Computed values

Task: estimate the PBE+D3(BJ) result for tetragonal WSe<sub>3</sub> (P-42<sub>1</sub>m) (+1.6% (001) biaxial strain).
Answer: computed band gap 0.19 eV

Q: What does HSE06@PBE give for NaNO2 (Imm2) (+4.5% shear strain between [001] and [100])?
A: The computed minimum vertical band gap is 4.495 eV.
In the lab, unstrained NaNO2 (Imm2) shows an optical gap of 3.22 eV (77 K, optical absorption onset).

Q: What does DFT (PBE) give for trigonal PbSbAsO<sub>6</sub> (P312)?
A: The enthalpy of formation is -1.35 eV per atom.

Q: What does hybrid DFT (HSE06) give for a sheet of Li3ScGa2S6 (on the lattice of Li3AlGa2S6)?
A: The electron affinity (EA) is 3.90 eV.

Q: What does optB88-vdW give for tetragonal Li<sub>2</sub>BiVO<sub>6</sub> (P4/m) (under 6 GPa pressure)?
A: The cell volume per atom is 11.3 A^3/atom.

Task: estimate the MACE-MPA-0 (machine-learned potential) result for orthorhombic Co<sub>3</sub>Cu<sub>3</sub>Sn<sub>2</sub> (Pmm2) (remark: without LO-TO splitting).
Answer: highest-frequency Γ mode without LO–TO splitting 213 cm⁻¹

Q: What does PBE+rVV10L give for ScCu2 (I4/mmm) (-0.8% biaxial strain in the (001) plane)?
A: The computed band gap is 0.00 eV.

Q: What does DFT (LDA) give for hexagonal Sc<sub>2</sub>GaAlO<sub>6</sub> (P-6m2) (under 16 GPa pressure)?
A: The effective mass of electrons is 0.63 mₑ.

Q: What does DFT (PBE) give for orthorhombic Sc<sub>3</sub>Mn<sub>2</sub>Ge<sub>3</sub> (Cmcm)?
A: The enthalpy of formation is -0.60 eV per atom.

Task: estimate the PET-MAD-S 1.6 (machine-learned potential) result for chalcopyrite CdSnP2 (I-42d).
Answer: cell volume per atom 25.5 A^3/atom

Task: estimate the vdW-DF-C09 result for cubic Cs<sub>2</sub>TlMnH<sub>6</sub> (Fm-3m).
Answer: net magnetic moment μ 0.35 μ_B/atom

Q: What does DFT (PBEsol) give for a 2D sheet of ZnGa<sub>2</sub>O<sub>4</sub>?
A: The average in-plane Young's modulus of the sheet is 182.1 N/m.